Sn2Ge2SSe3 in Pm by PET-MAD-S 1.6 (machine-learned potential) (remark: doubtful: it includes the strain energy of another functional's geometry) => formation energy -0.3 eV per atom
NaLi3C2O6 in C2/m by r2SCAN+D3(BJ) (remark: doubtful: it includes the strain energy of another functional's geometry) => formation energy -1.9 eV per atom
HfS2 in P63/mmc, ultrathin sheet, 1 monolayer by PBE+D3(BJ) => cleavage energy 0.4 J/m²
CaN2, (100) thin film, roughly 9 angstroms thick by DFT-PBE => work function 2.6 eV
monteponite (CdO), (001) slab, 11.6 Å thick film by PW91 => density of states within about 0.2 eV of the Fermi level 0.049 states/eV per atom
CdSnSb2 in R3m, Ga_Sn center, 1 of 7 replaced by DFT (LDA) (remark: doubtful: it includes the strain energy of another functional's geometry) => substitution energy -0.2 eV
wurtzite BN (10-10) surface, 8.9 Å thick film by DFT-PBE => mean distance to the nearest neighbour 1.503 Å, distance between the film's outermost nuclei 7.259 Å, shortest distance between two atoms 1.394 Å
CoAgAl4 in R-3m by SevenNet-l3i5 (machine-learned potential) => formation energy -0.3 eV per atom
TaMoS3Te in P3m1, Va_Te× center, 24-atom host supercell, chemical potentials taken from the elemental phases by PBE+D3(BJ) => formation energy 2.3 eV
Pb2SeTe (110) surface in P4mm, 6.3 Å thick film by PET-MAD-S 1.6 (machine-learned potential) => surface energy 0.1 J/m²
alpha-SnO in P4/nmm, sheet, 1 layer by r2SCAN+rVV10 => ionization potential 5.8 eV [expt.: SnO (P4/nmm): ionisation energy 4.65 eV (film, p-type, measured in air, photoelectron spectroscopy in air)]
Sc2Ni2Sn (100) surface in P4/mbm, 10.7 Å thick film by DFT-PBE => surface energy 1.4 J/m²
KCrSbAsS7 in P1 by PBEsol0 => calculated band gap 2.4 eV
Ga4Al4P5As3 in Cm, C_P center (site 2 of 5), 1 of 10 replaced by DFT-r2SCAN => substitution energy 2.8 eV
CsAg3S2 (100) surface in C2/m, 21.9 Å thick film by DFT-PBEsol => mean distance to the nearest neighbour 2.620 Å, distance between the film's outermost nuclei 21.94 Å, shortest distance between two atoms 2.289 Å
Rh2Cu3Al5 in Cm by MACE-MPA-0 (machine-learned potential) => shear modulus (Hill average) 61.31 GPa, Young's modulus (Hill average) 159.0 GPa
rock-salt AgBr in Fm-3m by DFT-PBE => volume 25 Å³ per atom [expt.: volume 24.04 Å³/atom (diffraction)]
tetragonal WSi2 (001) surface, 7.9 Å thick film by DFT (LDA) (remark: doubtful: it includes the strain energy of another functional's geometry) => surface energy 2.7 J/m²
FeCoNi (110) surface in I4mm, 3.5 Å thick film by DFT-PBEsol => surface energy 2.7 J/m²
GaInAsBi (11-20) surface in P3m1, 6.5 Å thick film by HSE03 => electron affinity 4.1 eV
ZnGa2S4 (101) surface in I-42m, 9.3 Å thick film by DFT-PBEsol => electron affinity 4.3 eV
Th3B2C3 in P2/m, (110) surface, 5.2 Å film by DFT-PBEsol => surface energy 1.1 J/m²
LuReNiAl (110) surface in F-43m, 4.4 Å thick film by DFT-PBE => density of states within about 0.2 eV of the Fermi level 0.951 states/eV per atom
WMoO6 in Amm2, W_Mo× center, calculated in a cell of 32 atoms by DFT-PBE => calculated widest gap near the Fermi level 0.221 eV, calculated gap between filled and empty levels 0.221 eV
Nb2CN in P3m1, neutral Nb vacancy (next to 3 C and 1 N), 36-atom cell by DFT-PBEsol => mean outward shift of the defect site's first shell of neighbours 0.151 Å, largest shift of a host atom 0.416 Å
Sc8AlInN10 in P4/m by DFT-PBE => hole mass (harmonic mean over directions) 0.407 m_e
β-TaNO in P21/c, S_N center, 25% S-doped by DFT-r2SCAN => lattice constant a 5.181 Å, lattice constant b 5.185 Å, lattice constant c 5.469 Å, mean distance from the doped site to its 4 nearest neighbours 2.431 Å, change in volume per atom 10.52 %
InAlP2 in P-4m2, Ga_Al center, 1 of 8 replaced by PBE+D3(BJ) => calculated widest gap near the Fermi level 1.632 eV, calculated gap between filled and empty levels 1.632 eV [expt.: In0.5Al0.5P (zincblende random alloy, F-43m): smallest direct gap 2.6 eV (film, low-temperature optical absorption)]
Co, (111) film, about 14 Å thick, with Rh for the outermost Co by DFT-PBE => density of states within about 0.2 eV of the Fermi level 1.268 states/eV per atom, spin polarisation near the Fermi level -45.60 %, largest spin moment on one atom 1.806 μB
SnPtTeSSe2, ultrathin sheet by DFT-PBE (remark: doubtful) => electron affinity 4.4 eV
MgCuZn2O4 in Pm by SevenNet-0 (machine-learned potential) => shear modulus (Hill average) 29.35 GPa, Young's modulus (Hill average) 81.63 GPa, highest zone-centre vibration of the computed cell 516.1 cm⁻¹, Poisson's ratio (Hill average) 0.391, longitudinal speed of sound in a polycrystal 5.846 km/s, transverse speed of sound in a polycrystal 2.476 km/s
LiAg2Cd in Fm-3m, (110) surface, 4.6 Å film by PBE+D3(BJ) (remark: doubtful: it includes the strain energy of another functional's geometry) => surface energy 1.1 J/m²